Computed values

When trigonal WTiBaO₆ [P312, no. 149] is calculated with r2SCAN (remark: doubtful), the mean electron mass is 2.30 electron masses.

When tetragonal ordered GeS₀.₅Te₀.₅ [I-42d, no. 122] is calculated with HSE06, the density of states within about 0.2 eV of the Fermi level is 0.302 states/eV per atom.

We ran evGW0@r²SCAN on orthorhombic Cu₂LiKBr₄ [I222, no. 23] and found that its calculated smallest direct gap is 4.743 eV.

When orthorhombic In₆AsSb₅ [Pmm2, no. 25] is calculated with PBEsol (remark: without LO-TO splitting), the top optical phonon is 204 cm⁻¹.

When L12 Rh₃V (+0.75% uniaxial strain along [111]) is calculated with PBEsol, the lowest optical phonon at the zone centre (negative if imaginary) is 119.9 cm⁻¹.

When BaCaNi [P21/m] is calculated with GAM, the lowest optical phonon at the zone centre (negative if imaginary) is 51.79 cm⁻¹.

When rhombohedral In₄NAs₂Sb [R3m, no. 160] is calculated with r²SCAN+rVV10, the density of states within about 0.2 eV of the Fermi level is 0.097 states/eV per atom.

We ran PBEsol on SrAg2O2 [P-3m1] and found that its bulk modulus is 98 GPa.

We ran r2SCAN on orthorhombic FeB [Cmcm, no. 63] (remark: without LO-TO splitting) and found that its top optical phonon is 818 cm⁻¹.

When trigonal GaInAg₂O₄ [P-3m1, no. 164] is calculated with LAK (remark: doubtful: it includes the strain energy of another functional's geometry), the energy of formation is -1.43 eV per atom.

When orthorhombic AlGaScN₃ [Imm2, no. 44] is calculated with PBEsol, the mean electron mass is 0.48 electron masses.

We ran HSE06 on Mg4Zn3In [P4/mmm] and found that its calculated band gap is 0.00 eV.

When monoclinic WZrSe₄ [P2/m, no. 10] is calculated with HSE06, the calculated band gap is 0.00 eV.

We ran r2SCAN on RbH2SeI [Pmma] and found that its mean electron mass is 0.39 electron masses.

When trigonal Sr₃As₂ [P-3m1, no. 164] is calculated with LDA, the elastic constant C33 is 43.88 GPa, the elastic constant C44 is 29.59 GPa, the Poisson's ratio (Hill average) is 0.291, the longitudinal speed of sound in a polycrystal is 3.867 km/s, the transverse speed of sound in a polycrystal is 2.100 km/s and the elastic Debye temperature is 223.7 K.

We ran r²SCAN-L on trigonal In₂S [P-3m1, no. 164] and found that its density of states within about 0.2 eV of the Fermi level is 0.284 states/eV per atom and its mean Fermi velocity is 7.485 10⁵ m/s.

We ran PBEsol on chalcopyrite CdSnP2 [I-42d] (+6.75% shear strain between [001] and [100]) (remark: without LO-TO splitting) and found that its top optical phonon is 341 cm⁻¹.

We ran PBEsol on monoclinic GaIn₂AsPSb [Cm, no. 8] (+2.25% shear strain between [100] and [010]) (remark: without LO-TO splitting) and found that its top optical phonon is 336 cm⁻¹.

We ran LDA+SOC on cubic MgSc₂Ba [Fm-3m, no. 225] and found that its density of states within about 0.2 eV of the Fermi level is 2.185 states/eV per atom and its mean Fermi velocity is 1.569 10⁵ m/s.

We ran PBEsol on monoclinic CsH₂N [Cm, no. 8] and found that its static permittivity is 24.7.

We ran LDA on tetragonal W₂B [I4/mcm, no. 140] and found that its volume is 11.9 Å³ per atom. Measurements on it find a volume of 12.26 Å³/atom (diffraction).

When rhombohedral SnPb₄S₄Se [R-3m, no. 166] (+2% biaxial strain in the (0001) plane, other dimensions held) is calculated with GAM (remark: without LO-TO splitting), the top optical phonon is 205 cm⁻¹.

When orthorhombic MgCaSeS [Amm2, no. 38] is calculated with HSE06, the volume is 24.0 Å³ per atom.

We ran PBEsol on SrHN [I4mm] and found that its energy of formation is -0.77 eV per atom.

We ran LDA+U on tetragonal Mn₂DySi₂ [I4/mmm, no. 139] (remark: doubtful: the cell isn't fully relaxed) and found that its net moment is 1.52 μB per atom. Experimentally, Mn2DySi2 (I4/mmm) has a saturation moment per atom of 1.31 μB (ThCr2Si2 type, powder, 4.2 K, at 20 kOe, Faraday method).

When orthorhombic Ge₃SeTe₂ [Immm, no. 71] is calculated with PET-OMat-S (machine-learned potential), the energy of formation is -0.11 eV per atom.

We ran r²SCAN+D3(BJ) on 1T-HfSe2 [P-3m1] (+3.6% shear strain between [1-100] and [11-20]) and found that its energy relative to the unstrained cell is 5.238 meV/atom and its shear stress is 1.857 GPa.

We ran r2SCAN on rhombohedral In₂Sc₃Y₂N₇ [R3m, no. 160] and found that its static permittivity is 46.0.

We ran PBEsol on orthorhombic LaSCl [Pnma, no. 62] and found that its highest zone-centre vibration of the computed cell is 268.6 cm⁻¹.

When Mg2SnSiAs4 [I-4] is calculated with LDA, the mean electron mass is 0.10 electron masses.

We ran PBEsol on tetragonal PbTe₃ [P4/mmm, no. 123] (on the lattice of SnTe3) (remark: without LO-TO splitting) and found that its top optical phonon is 145 cm⁻¹.

We ran HISS on Fe4TiSi3 [P4/mmm] and found that its lowest optical phonon at the zone centre (negative if imaginary) is 236.0 cm⁻¹.